DFT-LDA gives RhCo [No. 166] a net spin moment of 0.00 μB/atom. WC gives Zr₂MoSnTe₈ [No. 10] a calculated band gap of 0.00 eV. DFT (PBEsol) gives Ti₄Al₂CN [No. 164] (at 2.5 GPa) a N(EF) of 0.488 states/eV per atom. DFT (PBE) predicts that Mg₃SSe₂ [No. 156] (under uniaxial strain of -1.5% in the [112̄0] direction, other dimensions fixed) has a calculated band gap of 2.58 eV. TASK predicts that delafossite YCuO₂ [No. 166] (uniaxially strained by +0.5% along [0001]) has a calculated Eg (direct) of 3.534 eV. DFT (PBEsol) predicts that In₃GaH₁₂ [No. 166] has an average volume per atom of 15.5 A^3/atom. DFT (PBEsol) gives alpha-Si3N4 [P31c] (-1% biaxial strain in the (0001) plane) an average volume per atom of 10.4 A^3/atom. In experiments on unstrained Si3N4 (P31c), the volume is 10.49 Å³/atom (diffraction). DFT (PBEsol) predicts that PdPt₃Ni₄Si₈ [No. 6] (at 10 GPa) has a density of electronic states g(E) within roughly 0.4 eV on either side of the Fermi level of 0.266 states/eV per atom. PET-OMat-S (machine-learned potential) gives cristobalite-type BAsO₄ ((110) biaxial strain, ε∥ = +1.5%, ε⊥ = 0) an E(ε) − E(0) of 2.320 meV/atom and a direction-averaged in-plane stress σip (positive for tension) of 2.034 GPa. DFT-LDA predicts that a two-dimensional (2D) nanosheet of WSeTe (+2.25% uniaxial strain along the shortest lattice vector) (remark: doubtful) has an ionization potential of 5.58 eV. DFT-LDA gives CrAsCl [No. 156] (remark: not the ground state) an average volume per atom of 18.2 A^3/atom. SevenNet-l3i5 (machine-learned potential) gives Sc₂ZnO₄ [No. 160] a VRH shear modulus G of 55.95 GPa, a modulus of elasticity (Hill average) of 149.2 GPa, an elastic stiffness constant C11 of 243.8 GPa, an elastic stiffness constant C12 of 144.7 GPa, an elastic stiffness constant C13 of 87.98 GPa and an elastic stiffness constant C33 of 223.2 GPa. DFT (PBE) predicts that KBBF (KBe₂BO₃F₂) ((0001) biaxial strain, ε∥ = -2.25%, ε⊥ = 0) has a lowest ω_opt(Γ) (< 0 if imaginary) of 61.29 cm⁻¹, a direction-averaged optical dielectric constant of 2.176, a mean long-wavelength refractive index of 1.475 and an optical anisotropy Δn (ne − no) of -0.084. Experimentally, unstrained KBe2BO3F2 (R32) has a refractive index of 1.41 (at 400 nm, along c) and a size of the birefringence of 0.08 (single crystal, at 200 nm). WC gives NiTa₂ [No. 225] (under uniaxial strain of +1.6% in the [001] direction, other dimensions fixed) a density of electronic states g(E) within roughly 0.2 eV on either side of the Fermi level of 1.243 states/eV per atom. Stillinger-Weber (force field) gives CdHgZn₂S₄ [No. 156] ((0001) in-plane biaxial strain of +3%) an average volume per atom of 22.9 A^3/atom. MACE-MPA-0+D3(BJ) (machine-learned potential) gives Pb2HfTiO6 [P4mm] (remark: without LO-TO splitting) a top zone-centre optical mode of 738 cm⁻¹. r2SCAN meta-GGA predicts that Zr2HfN3 [P-3m1] has a ΔHf of -1.93 eV/atom. DFT (PBEsol) gives Zr₃CoNi₄Si₄ [No. 6] an average volume per atom of 13.7 A^3/atom. PBEsol+U gives a two-dimensional (2D) nanosheet of MnPS₃ (remark: not the ground state) a net spin moment of 1.00 μB/atom. DFT (PBEsol) gives Li₃PS₄ [No. 121] (uniaxially strained by +2% along [110]) a mean strain normal to the load axis of -0.800 %. r2SCAN meta-GGA gives CoB [Pnma] (at 20 GPa) a d_max from B to its first coordination shell of 2.086 angstrom and a (V − V0)/V0 of -5.273 %. DFT (PBEsol) predicts that MgNb3 [Pm-3n] (+2% biaxial strain in the (001) plane) has a crystal density of 6.958 g/cc, a mean nearest-neighbor separation of 2.625 angstrom, a distance from niobium to the closest atom in its first coordination shell of 2.525 angstrom, a d_max from Nb to its first coordination shell of 3.270 angstrom and an εzz (z normal to the (001) plane) of -2.601 %. PET-OMAD-S (machine-learned potential) predicts that Sn2C3Si3 [R3m] has an elastic stiffness constant C11 of 239.4 GPa, an elastic stiffness constant C12 of 76.13 GPa, an elastic stiffness constant C13 of 19.16 GPa, an elastic stiffness constant C33 of 100.6 GPa and an elastic stiffness constant C44 of -60.53 GPa. DFT (PBEsol) gives Pb₄GeSn₃ [No. 8] a ΔHf of 0.21 eV/atom.